Computed values

Y4N [C2/c] / r2SCAN / average volume per atom 28.6 Å3/atom
Nb2B3 [Cmcm] / PBEsol+DMFT / largest lasting magnetic moment of any d shell in the paramagnetic regime 0.067 Bohr magnetons / maximum instantaneous local moment of a d shell 1.684 Bohr magnetons / quasiparticle mass enhancement 1.064
LuSe2 [P4/nmm] / LDA / density of states within about 0.4 eV of the Fermi energy 0.152 states/eV per atom
Ag4InGa [C2/m], superlattice period 2 + 2 / HSE06 / ΔH_f -0.05 eV per atom
Mn2Fe4SnSi [P4/mmm], superlattice period 1 + 1 / PET-OMat-S (machine-learned potential) / ΔH_f -0.12 eV per atom
CeZrS4 [P4/nmm], superlattice period 2 + 2 / r2SCAN / density ρ 4.552 g/cm^3 / average nearest-neighbour interatomic distance 2.747 angstrom / unit cell dimension a 4.513 angstrom / c-axis lattice parameter 12.88 angstrom / average distance between Ce and its 8 nearest neighbours 2.816 angstrom / average distance between Zr and its 8 nearest neighbours 2.729 angstrom
TaNbWAl [P4mm], superlattice period 1 + 1 / MS-B86bl (remark: doubtful: it includes the strain energy of another functional's geometry) / ΔH_f -0.12 eV per atom
BaCaSTe [P2_1/m] / PET-OMAD-S (machine-learned potential) / G_H 24.81 GPa / E_VRH 62.09 GPa / maximum phonon frequency at Γ (simulation cell) 209.0 cm^-1 / ν_VRH 0.251 / longitudinal wave speed c_L in a polycrystal 4.082 km s⁻¹ / speed of sound (shear waves, polycrystal) 2.353 km s⁻¹
RuPSe [P21/c] / mBJ / electron effective mass 1.31 mₑ
NaAgCdS2 [P3m1] / r2SCAN / average volume per atom 21.7 Å3/atom
Zr8NiPtGa2 [P422] / r2SCAN / average volume per atom 19.9 Å3/atom
CsBaSb [P4/nmm] / PET-OMAD-S (machine-learned potential) / ΔH_f -0.76 eV per atom
HfSSe, two-dimensional crystal, bilayer, 180° twist, Se on top of S / r²SCAN+D3(BJ) / computed smallest direct gap 1.888 eV
NbS2H, two-dimensional crystal, double layer, interlayer rotation 180°, S–S eclipsed across the interface / r²SCAN+D3(BJ) / E_vac − E_CBM 4.33 eV
Ca2ZrSiO6 [P4/mmm], superlattice period 1 + 1 / HSE06 / computed band-gap energy 5.21 eV
Sr2CeZrN4 [P2/c], 2 + 2 superlattice / HSE06 / average volume per atom 15.6 Å3/atom
LaCoSiP [P4/nmm] / HISS (remark: doubtful: the cells may be in different spin or electronic states, so their differences needn't come from the stated change) / net magnetization 0.12 μB per atom
Ga2B2N3Sb [R3m] / r²SCAN+rVV10 / ΔH_f -0.39 eV per atom
Zr2SiGe [Pmc2_1], superlattice period 1 + 1 / r2SCAN / density of states within about 0.4 eV of the Fermi energy 0.284 states/eV per atom
Fe4PtNi [P6/mmm] / PET-OMat-S (machine-learned potential) / second-order elastic constant C44 48.10 GPa / maximum phonon frequency at Γ (simulation cell) 310.1 cm^-1 / ν_VRH 0.377 / longitudinal wave speed c_L in a polycrystal 6.213 km s⁻¹ / speed of sound (shear waves, polycrystal) 2.763 km s⁻¹ / θ_D from elastic constants 413.8 K
CsRbMgCdSb2 [Pmm2], superlattice period 1 + 1 / r2SCAN / density ρ 4.635 g/cm^3 / average nearest-neighbour interatomic distance 3.224 angstrom / unit cell dimension a 4.910 angstrom / cell parameter along the b axis 4.913 angstrom / c-axis lattice parameter 8.890 angstrom / average distance between Mg and its 4 nearest neighbours 2.961 angstrom
MoIrCo2 [Amm2] / TASK (remark: doubtful) / density of states within about 0.4 eV of the Fermi energy 0.742 states/eV per atom / spin polarisation near the Fermi level -22.79 % / maximum site-projected spin moment 1.512 Bohr magnetons
Pd4Al3Ga3 [P2/c], superlattice period 2 + 2 / r2SCAN / average distance between Al and its 6 nearest neighbours 2.621 angstrom / average distance between Ga and its 6 nearest neighbours 2.642 angstrom
La4Se3S3 [Pm], 1 + 1 superlattice / r2SCAN / electron effective mass 0.55 mₑ
La2S3 [P21/m] / r2SCAN / average volume per atom 27.2 Å3/atom [measured: La2S3 (Pnma): volume 25.78 Å³/atom (diffraction)]
AgPtCu2 [P2/m], 3 + 3 superlattice / PBEsol / ΔH_f 0.00 eV per atom
Fe2InS2 [I4/mmm] / MS-PBEl / density of states within about 0.4 eV of the Fermi energy 0.478 states/eV per atom
zinc selenide (ZnSe) [Fm-3m] / PBEsol / average volume per atom 18.3 Å3/atom [measured: ZnSe (F-43m): volume 22.55 Å³/atom (diffraction)]
CaLaTeSe [P4/mmm], superlattice period 1 + 1 / r²SCAN+SOC / density of states within about 0.4 eV of the Fermi energy 0.380 states/eV per atom
rubidium tetrachloromanganate(II) (Rb2MnCl4) [I4/mmm] / DD-r²SCANH (remark: not the ground state) / net magnetization 0.71 μB per atom
Rb2TiCl5 [P4/mmm] / r2SCAN / net magnetization 0.12 μB per atom
Pd2AlCu [P4/mmm], 1 + 1 superlattice / SG4 / average volume per atom 13.4 Å3/atom